First-principles data

formula	space group	case	experimental value	method	remark	cell volume per atom [A^3/atom]
orthorhombic Fe$_{4}$STe$_{3}$	Pmm2	(100) plane strained biaxially by +2%	-	DFT (PBEsol)	doubtful	20.7
monoclinic LaScO$_{3}$	C2/m	at 12 GPa	LaScO3 (Pnma) at ambient pressure: volume 13.31 Å³/atom (diffraction)	CHGNet 0.3.0 (machine-learned potential)	-	13.1
cubic LaPd$_{3}$B	Pm$\bar{3}$m	at 8 GPa	LaPd3B (Pm-3m) at ambient pressure: volume 15.13 Å³/atom (diffraction)	PET-MAD-S 1.6 (machine-learned potential)	-	15.9
CsPbI$_{2}$Br perovskite	P4/mmm	-	CsPbI2Br (P21/m): volume 48.16 Å³/atom (295 K, diffraction)	DFT (PBEsol)	-	46.1
hexagonal ZnSiN$_{2}$	P$\bar{6}$m2	-	-	DFT (PBEsol)	-	10.0
Hf2Ti3N5	R-3m	+1% uniaxial strain along [0001]	-	PET-OMAD-S (machine-learned potential)	-	10.2
trigonal IrTe$_{2}$	P$\bar{3}$m1	(11$\bar{2}$0) plane strained biaxially by -1.5%	unstrained IrTe2 (C2): volume 23.77 Å³/atom (100 K, diffraction)	r2SCAN+D3(BJ)	-	23.8
monoclinic KCrAs$_{2}$O$_{7}$	C2	-	-	DFT (PBE)	-	18.4
tetragonal MgLu$_{2}$O$_{4}$	I4/mmm	-	-	r2SCAN+rVV10	-	11.4
CaH2GeO4	I-42d	at 6 GPa	-	CHGNet 0.3.0 (machine-learned potential)	-	9.9
rocksalt TiC	-	at 4 GPa	TiC (Fm-3m) at ambient pressure: volume 10.13 Å³/atom (diffraction)	PET-OMat-S (machine-learned potential)	-	10.0
orthorhombic Mg$_{3}$SnSe$_{2}$Te$_{2}$	Pmmm	+0.75% strain applied along the [001] axis	-	DFT (r2SCAN)	-	25.4
trigonal MgZn$_{2}$O$_{3}$	P3m1	(10$\bar{1}$0) plane strained biaxially by +3%	-	DFT (LDA)	-	11.8
monoclinic CuAg$_{2}$TeS$_{3}$Br	Cm	-	-	DFT (PBEsol)	-	22.8
orthorhombic GeSiO$_{4}$	Ima2	-	-	DFT (PBE)	-	20.9
cubic SrTiO$_{3}$	Pm$\bar{3}$m	(001) plane strained biaxially by +3%	unstrained SrTiO3 (Pm-3m): volume 11.91 Å³/atom (diffraction)	r2SCAN+D3(BJ)	-	12.3